- C4 Nb1 Zr3 (space group R-3m), (11-20) facet, 4.9 Å thick: PBE computed band gap 0.0 eV
- Li2 Nb1 O6 Ta1 (space group R3), neutral vacancy on the Nb sublattice (VNb), 40-atom simulation cell: PBE mean outward shift of the defect site's first shell of neighbours 0.312 Å, largest shift of a host atom 0.586 Å
- ordered SnS1.75Se0.25 (space group Pm), two-dimensional structure, 2 layers thick: optB88-vdW (remark: doubtful) electron affinity 5.5 eV
- Fe2 Ga1 N3 (space group Imm2), (010) facet, 14.2 Å thick: PBE (remark: doubtful) mean distance to the nearest neighbour 1.821 Å, distance between the film's outermost nuclei 13.09 Å, shortest distance between two atoms 1.712 Å
- CsCl-type LuAu, neutral vacancy on the Lu sublattice (VLu), 32-atom simulation cell, Au-rich chemical potentials: PBE formation energy 0.4 eV
- InAlSe2, sheet: PBEsol (remark: doubtful) ionization energy 6.1 eV
- C3 N3 Nb1 Ru1 Ti4 (space group Pm): PET-MAD-S 1.6 (machine-learned potential) volume 10 Å³ per atom
- HgZnS2 (space group P63mc), (10-10) surface, 3.4 Å film: PBEsol ionization energy 5.5 eV
- RbFeCl3 (space group P63/mmc), (10-10) surface, 12.2 Å film: PBEsol work function 3.9 eV
- ordered In0.5Ga0.5Sb (space group P3m1), (11-20) facet, 4.4 Å thick: PBEsol ionization energy 5.1 eV
- MgZn2O3 (space group P3m1), neutral Mg vacancy (site 1 of 2), 36-atom cell, from the pure elements: SevenNet-l3i5+D3(BJ) (machine-learned potential) formation energy 8.3 eV
- Al4 Li5 (space group P-3m1), (10-10) facet, 11.5 Å thick: PBEsol surface energy 1.0 J/m²
- NaNbO3 (space group R3c): PET-MAD-S 1.6 (machine-learned potential) volume 12 Å³ per atom; vs experiment: volume 11.93 Å³/atom (84 K, diffraction)
- CaBiS2F (space group P4/nmm): GLLB-SC computed band gap 1.5 eV
- C1 Mo1 N1 Zr1 (space group P3m1), (11-20) facet, 9.0 Å thick: LDA surface energy 2.9 J/m²
- B1 Be2 F2 K1 O3 (space group R32), neutral vacancy on the F sublattice (VF), pure-element reservoirs, 36-atom supercell: SevenNet-0 (machine-learned potential) formation energy 4.9 eV
- SnSi5 (space group C2/m), In substituting for Sn, 16.7% In: LDA lattice constant a 13.17 Å, lattice constant b 3.905 Å, lattice constant c 11.26 Å, mean distance from the doped site to its 4 nearest neighbours 2.525 Å, change in volume per atom -0.212 %
- RuIn3 (space group P42/mnm), (001) surface, 10.9 Å film: r2SCAN surface energy 1.4 J/m²
- Li8 O16 S1 Se3 (space group P1): r2SCAN+rVV10 (remark: doubtful: it includes the strain energy of another functional's geometry) formation energy -1.8 eV per atom
- rhombohedral Al4C3 (space group R-3m), (11-20) surface, 5.0 Å film: BLYP electron affinity 3.9 eV
- As1 Li1 Mn1 (space group P4/nmm), (100) facet, 5.7 Å thick: LDA (remark: not the ground state) density of states within about 0.2 eV of the Fermi level 0.573 states/eV per atom, spin polarisation near the Fermi level -31.22 %, largest spin moment on one atom 2.725 μB
- ordered Ga0.5Al0.5N (space group P3m1), neutral Ga self-interstitial (Ga(i)), 36-atom simulation cell: PBE0@PBE computed gap between filled and empty levels 1.628 eV, net spin moment of the cell 1 μB, largest spin moment on one atom 0.133 μB
- quartz-type germanium(IV) oxide, neutral vacancy on the O sublattice (VO), 27-atom simulation cell: HSE06@PBE computed widest gap near the Fermi level 4.154 eV, computed gap between filled and empty levels 4.154 eV; vs experiment: undoped GeO2 (hexagonal, quartz type, P3121): band gap 6.6 eV
- Pt2 S7 Se1 Sn2 (space group Cm), two-dimensional structure, 2 layers thick: optB88-vdW hole mass (harmonic mean over directions) 1.197 m_e